Calculated properties

trigonal CaMgPH in P3m1 by DFT (r2SCAN) → density ρ 2.11 g/cm³, decomposition energy (negative if stable) 95 meV atom⁻¹, cohesive energy (E_coh) 3.25 eV per atom
BaHgIn3 in I4mm by r2SCAN+rVV10 → magnetic moment per atom 0.00 μ_B/atom
rhombohedral Hf2Zr2CN3 in R-3m by DFT-PBEsol → mean atomic volume 11.8 Å³ per atom
orthorhombic scandium hafnium osmium silicide (ScHf2Os3Si3) in Amm2 by r2SCAN+rVV10, from the Fermi surface → mean plasma frequency 3.95 eV
hexagonal barium molybdenum arsenide (Ba2Mo3As3) in P-6m2 by PBEsol, from the Fermi surface → mean plasma frequency 1.71 eV
rhombohedral gadolinium iron hydride (GdFeH6) in R-3m by DFT (r2SCAN) → density ρ 5.88 g/cm³, decomposition energy (negative if stable) 78 meV atom⁻¹, cohesive energy (E_coh) 3.10 eV per atom
monoclinic AgBiSbAs5P8 in P2_1/m by DFT (r2SCAN) → mean atomic volume 26.1 Å³ per atom
tetragonal ThSb2 (thorium diantimonide) in P4/nmm by DFT (r2SCAN) → mean atomic volume 29.9 Å³ per atom; vs expt.: volume 28.97 Å³/atom (diffraction)
cubic intermetallic LiTiNiGa in F-43m by r2SCAN+rVV10 → magnetic moment per atom 0.00 μ_B/atom
orthorhombic intermetallic LiInGa in Pmma by DFT-PBEsol → magnetic moment per atom 0.00 μ_B/atom
orthorhombic rubidium tin fluoride (RbSn2F5) in Imm2 by r2SCAN+rVV10 → decomposition energy (negative if stable) 6 meV atom⁻¹
orthorhombic sodium lithium tungsten oxide (NaLiWO4) in Cmcm by DFT (r2SCAN) → calculated band-gap energy 5.44 eV